Computed values

We ran PET-OMATPES (a learned potential that was trained on r2SCAN), at its own relaxed structure and not DFT's on Cs2CrO4 in Pnma and found that its volume per atom is 21 Å^3/atom. When it is measured, the volume is 20.71 Å³/atom (diffraction).

When Tl2Te3 in Cc is calculated with HSE06+D3, the volume per atom is 33 Å^3/atom. In experiments on Tl2Te3 (Cc), the volume is 32.91 Å³/atom (diffraction).

We ran vdW-DF-cx on C15 HfCo2 in Fd-3m and found that its volume per atom is 13 Å^3/atom. In experiments on HfCo2 (Fd-3m), the volume is 13.68 Å³/atom (diffraction).

We ran revPBE+D3 on NaCl-type KBr and found that its volume per atom is 36 Å^3/atom. When it is measured, the volume is 35.69 Å³/atom (diffraction).

We ran AFQMC on NaSi3BO8 in P-1 (r²SCAN-relaxed geometry) (remark: in a supercell of 26 atoms, carried to the infinite crystal by the RPA) and found that its volume per atom is 11 Å^3/atom. In experiments on it, the volume is 11.33 Å³/atom (diffraction).

We ran r2SCAN+D3 on KEuSiS4 in P21 and found that its volume per atom is 25 Å^3/atom. When KEuSiS4 (P21) is measured, the volume is 24.64 Å³/atom (170 K, diffraction).

When CeMoO4Cl in Pc is calculated with DFT-PBE, the volume per atom is 16 Å^3/atom. Experiment gives it a volume of 15.71 Å³/atom (297 K, diffraction).

We ran AM05 on cubic Lu2O3 and found that its volume per atom is 14 Å^3/atom. When Lu2O3 (Ia-3) is measured, the volume is 14.04 Å³/atom (diffraction).

We ran B3LYP on Ba3Bi2TeO9 in P-3c1 and found that its volume per atom is 17 Å^3/atom. In experiments on Ba3Bi2TeO9 (P-3c1), the volume is 16.41 Å³/atom (diffraction).

When AuCu3-type UAl3 is calculated with DFT-PBEsol, the volume per atom is 19 Å^3/atom. As measured, UAl3 (Pm-3m) has a volume of 19.23 Å³/atom (diffraction).

We ran rev-vdW-DF2 on α-B6O and found that its volume per atom is 7 Å^3/atom. Measurements on it find a volume of 7.37 Å³/atom (diffraction).

We ran LAK on CsCl-type ZrCo and found that its volume per atom is 18 Å^3/atom. As measured, it has a volume of 16.29 Å³/atom (diffraction).